Calculated properties

Formula, Space group, Case, experiment, Functional, Remark, Highest Γ-point phonon frequency [cm^-1]
tetragonal SnZnCu2Se4, I-42m, -1% biaxial strain parallel to (110), "unstrained SnZnCu2Se4 (I-4): highest zone-centre phonon = 236 cm⁻¹ (powder, Raman)", PET-OMAD-S (machine-learned potential), without LO-TO splitting, 226
trigonal Ga2Ag3, P-3m1, -, -, hybrid DFT (HSE06), without LO-TO splitting, 190
SrGaB2O6, R-3, +0.5% biaxial strain in the (0001) plane, -, PET-OMat-S (machine-learned potential), without LO-TO splitting, 1168
hexagonal Co5Ru, P-62m, -, -, DFT (r2SCAN), doubtful; without LO-TO splitting, 252
orthorhombic IrTi5, Cmmm, -, -, hybrid DFT (HSE06), without LO-TO splitting, 274
AgCuHgSiS4, I-4, -, -, PET-MAD-S 1.6 (machine-learned potential), without LO-TO splitting, 481
orthorhombic CaBaSi, Pnma, -, -, DFT-PBEsol, without LO-TO splitting, 226
tetragonal Ga2ZnMgSr, I-4m2, P = 4 GPa, -, hybrid DFT (HSE06), without LO-TO splitting, 266
orthorhombic In3Au6Nb2Ta, Cmmm, -, -, PET-OMAD-S (machine-learned potential), without LO-TO splitting, 187
monoclinic ordered Cs0.5Rb0.5AuTeSe2, C2, -, -, DFT-PBEsol, without LO-TO splitting, 230
orthorhombic NiIrW2, Pmm2, uniaxial [100] strain of -1.5%, -, hybrid DFT (HSE06), without LO-TO splitting, 229
PbCl2-type CaF2, -, -, "CaF2 (fluorite, Fm-3m): highest zone-centre phonon = 323 cm⁻¹ (single crystal, 300 K, Raman spectroscopy)", DFT-PBEsol, without LO-TO splitting, 418
NiSi2, Fm-3m, -1.5% biaxial strain in the (110) plane, -, hybrid DFT (HSE06), without LO-TO splitting, 358
LaHO2, P21/m, -, -, DFT-PBEsol, without LO-TO splitting, 3658
rhombohedral TaNa7O6, R3, -, -, DFT-PBEsol, without LO-TO splitting, 663
tetragonal Al2ZnSiP4, I-42m, constrained to the ZnGa2SiP4 lattice, -, DFT (r2SCAN), without LO-TO splitting, 482
tetragonal TiZrSi, I4/mmm, -, -, DFT-PBEsol, without LO-TO splitting, 345
hexagonal ordered In0.5Al0.5O, P63/mmc, -, -, PET-OMAD-S (machine-learned potential), without LO-TO splitting, 669
monoclinic AlGaO3, P21/m, -, -, DFT (r2SCAN), without LO-TO splitting, 835
rutile GeO2, P42/mnm, +1.8% shear strain between [001] and [100], "unstrained GeO2 (rutile, P42/mnm): highest zone-centre phonon = 870 cm⁻¹ (B2g Raman)", MACE-MPA-0 (machine-learned potential), without LO-TO splitting, 775
Sr2Y2AgAuSe2Te4, Amm2, -, -, DFT (r2SCAN), without LO-TO splitting, 171
trigonal Sn2P2Te5, P-3m1, -, -, DFT (LDA), without LO-TO splitting, 250
chalcopyrite SnMgP2, -, "under uniaxial strain of +3.6% in the [110] direction, other dimensions fixed", -, DFT-PBEsol, without LO-TO splitting, 339
PbGe12Si3, P3m1, -, -, DFT-PBEsol, without LO-TO splitting, 386